## hexagonal cadmium(II) selenide
SevenNet-l3i5 (machine-learned potential) results
G<sub>Hill</sub>: 13.20 GPa
Hill Young's modulus E<sub>H</sub>: 36.06 GPa
c<sub>11</sub>: 62.81 GPa
c<sub>12</sub>: 38.53 GPa
c<sub>13</sub>: 31.81 GPa
c<sub>33</sub>: 72.72 GPa
experiment: shear modulus 15.29 GPa (polycrystal, 295 K, from pulse-echo speeds of sound), Young's modulus 50 GPa, C11 74.9 GPa (single crystal, 298 K), C12 45.2 GPa (hexagonal, single crystal, constant electric field), C13 39.3 GPa (single crystal, 298 K), C33 84.3 GPa

## TiO2-II in Pbcn, -3% uniaxial strain along [010]
r2SCAN results
hole eff. mass (directional harmonic avg.): 1.867 m_e
strain energy per atom: 7.243 meV/atom
axial stress under uniaxial loading (tensile positive): -7.267 GPa
experiment: unstrained TiO2 (anatase, I41/amd): hole mass 0.8 m_e

## CdCl2-type cobalt dichloride
PBE+U results
calculated band-gap energy: 3.42 eV
experiment: optical gap 3.35 eV (single crystal, charge-transfer absorption edge)

## MgZn2O3 in P3m1
PBE results
formation energy: -1.81 eV atom⁻¹

## Cs<sub>6</sub>OI<sub>4</sub> in #167
PBEsol results
formation energy: -1.57 eV atom⁻¹

## m-hafnium dioxide
PBEsol results
low-frequency dielectric constant: 17.5
experiment: static permittivity 17 (monoclinic)

## ZnCd<sub>2</sub>STe<sub>2</sub> in #44, biaxial ε<sub>∥</sub> = -2%, (001) plane
PET-OMat-S+D3(BJ) (machine-learned potential) results
strain energy per atom: 3.389 meV/atom
mean biaxial stress (tension positive): -0.977 GPa

## In2Al5P2Sb5 in Cm
PBE+D3 results
remark: doubtful: it includes the strain energy of another functional's geometry
formation energy: -0.22 eV atom⁻¹

## pyrochlore La2Ti2O7 in Fd-3m, +1% biaxial strain in the (001) plane
PET-OMAD-S (machine-learned potential) results
volume: 12.9 Å^3/atom
experiment: unstrained La2Ti2O7 (P21): volume 12.65 Å³/atom (diffraction)

## InCa<sub>2</sub> in #62
PET-OMAD-S (machine-learned potential) results
volume: 30.7 Å^3/atom
experiment: volume 32.53 Å³/atom (diffraction)

## NbTiO<sub>4</sub> in #119
PBE results
near-Fermi-level density of states (DOS, window half-width ≈ 0.2 eV): 0.593 states/eV per atom
spin polarisation in the vicinity of the Fermi level: 72.18 %
maximum spin magnetic moment on a single atom: 0.452 μ_B

## TaNO in #12, uniaxial strain ∥ [001]: -0.8%
PBEsol results
hole eff. mass (directional harmonic avg.): 1.047 m_e
strain energy per atom: 0.795 meV/atom
axial stress under uniaxial loading (tensile positive): -2.233 GPa